Simulation summary

crystal; symmetry; system; functional; n at 589 nm including e–h interaction; experimental value
CsRbLu2O4; P-6m2; -; HSE06+BSE; 2.080; -
Mg2SeI2; P-3m1; using the Mg2SeBr2 cell parameters; HSE06+BSE; 2.551; -
CsInS2; C2/c; -; HSE06+BSE; 2.210; -
cubic BN; -; (110) biaxial strain, ε∥ = +2.4%, ε⊥ = 0; HSE06+BSE; 2.262; unstrained BN (cubic (zincblende), F-43m): refractive index 2.117 (at 589 nm, 300 K)
Zn2ZrO4; Imma; -; HSE06+BSE; 2.096; -
KHCl2; I4/mcm; -; HSE06+BSE; 1.782; -
YScIn2N4; R-3m; -; HSE06+BSE; 2.921; -
CsTl2I3; P-3m1; using the CsK2I3 cell parameters; HSE06+BSE; 2.438; -
SnGeO4; P-421m; -; HSE06+BSE; 2.048; -
α-MgCl2; -; -; HSE06+BSE; 1.853; refractive index 1.675 (at 589 nm)
Mg2SbN3; Cmc21; using the Mg2AsN3 cell parameters; HSE06+BSE; 2.319; -
LuBS3; C2/m; using the LaBS3 cell parameters; HSE06+BSE; 2.799; -
beta-Ge3N4; -; sheared by +1.2% between the [1-100] and [11-20] axes; HSE06+BSE; 2.214; unstrained Ge3N4 (Fd-3m): refractive index 2.4 (Brillouin scattering combined with laser ultrasonics)
post-perovskite MgGeO3; Cmcm; (010) in-plane biaxial strain of +2%; HSE06+BSE; 1.957; unstrained MgGeO3 (phase not stated): refractive index 1.755 (at 589 nm, middle principal value)
InSCl; R3m; -; HSE06+BSE; 2.366; -
AlSiCN; P3m1; (11-20) in-plane biaxial strain of -1.5%; HSE06+BSE; 2.515; -